[r²SCAN] Cu4WO5 (space group Pma2): ΔE_f = -1.20 eV atom⁻¹
[r²SCAN] Fe6Pd (space group P-3m1): ΔE_f = 0.09 eV atom⁻¹
[r²SCAN] CuScS2 (space group P63/mmc): ΔE_f = -1.40 eV atom⁻¹
[r2SCAN+rVV10] MoO7WZr (space group P-1, no. 2): ΔE_f = -2.66 eV atom⁻¹
[r2SCAN+rVV10] cubic Na3SbSe4: ΔE_f = -0.88 eV atom⁻¹
[r2SCAN+U] Al13Cr6Li9O30 (space group P2/m, no. 10): ΔE_f = -2.84 eV atom⁻¹
[r²SCAN] CrLaMoN4 (space group Imm2, no. 44): ΔE_f = -0.92 eV atom⁻¹
[r2SCAN+U] CuFeO2 (space group I41cd): ΔE_f = -1.09 eV atom⁻¹; vs lab value: CuFeO2 (R-3m): formation enthalpy -512.9 kJ/mol (298 K)
[r²SCAN] Au2InSi3Sn2 (space group P3m1, no. 156): ΔE_f = -0.04 eV atom⁻¹
[r²SCAN] Ba3BiIr2O9 (space group C2/c): ΔE_f = -1.89 eV atom⁻¹
[r2SCAN+U] Cu3WO5 (space group Pc): ΔE_f = -1.28 eV atom⁻¹
[r²SCAN] MoO5Zn3 (space group P1, no. 1): ΔE_f = -1.75 eV atom⁻¹
[r2SCAN+U] FeO4Zr (space group Pc, no. 7): ΔE_f = -2.54 eV atom⁻¹
[r²SCAN] Ge2O5Pd3 (space group Cm, no. 8): ΔE_f = -1.15 eV atom⁻¹
[r2SCAN+rVV10] CdSn2As2 (space group R3m): ΔE_f = -0.08 eV atom⁻¹
[r²SCAN] FeSc4Se (space group Pnma, no. 62): ΔE_f = -0.58 eV atom⁻¹
[r²SCAN] La2MoO6 (space group I-42m, no. 121): ΔE_f = -3.10 eV atom⁻¹
[r²SCAN] Li3Mg2Hf2O6N (space group C2/m): ΔE_f = -2.78 eV atom⁻¹
[r²SCAN] Ca2RhSi (space group Amm2, no. 38): ΔE_f = -0.63 eV atom⁻¹
[r²SCAN] Cu3GeO5 (space group P-1, no. 2): ΔE_f = -1.08 eV atom⁻¹
[r²SCAN] Ba2CaMnSe4 (space group P21/m, no. 11): ΔE_f = -2.01 eV atom⁻¹
[r²SCAN] ScIn3O6 (space group R3): ΔE_f = -2.31 eV atom⁻¹
[r²SCAN] CaGeMn3 (space group C2, no. 5): ΔE_f = -0.13 eV atom⁻¹
[r²SCAN] IrSe2 (space group P-3m1, no. 164): ΔE_f = -0.31 eV atom⁻¹
[r²SCAN] LaTiN2 (space group P4/nmm): ΔE_f = -1.68 eV atom⁻¹
[r2SCAN+D4] Bi2Se3 (space group C2/m): ΔE_f = -0.43 eV atom⁻¹; vs lab value: Bi2Se3 (R-3m): formation enthalpy -139.6 kJ/mol (powder, 298 K, EMF of concentration cells)
[r2SCAN+rVV10] HfP2Se7 (space group C2, no. 5): ΔE_f = -0.47 eV atom⁻¹
[r²SCAN] Ga3Ni6Ta2V (space group Cmcm, no. 63): ΔE_f = -0.35 eV atom⁻¹
[r2SCAN+U+rVV10] CrTiF8 (space group P-1): ΔE_f = -3.04 eV atom⁻¹
[r²SCAN] CuNiSi2 (space group I-4m2, no. 119): ΔE_f = -0.26 eV atom⁻¹
[r²SCAN] MoN (space group P63/mmc): ΔE_f = -0.29 eV atom⁻¹; vs lab value: MoN (phase not stated): formation enthalpy -17 kcal/mol
[r2SCAN+rVV10] O2PbZr3 (space group P63/mmc, no. 194): ΔE_f = -1.78 eV atom⁻¹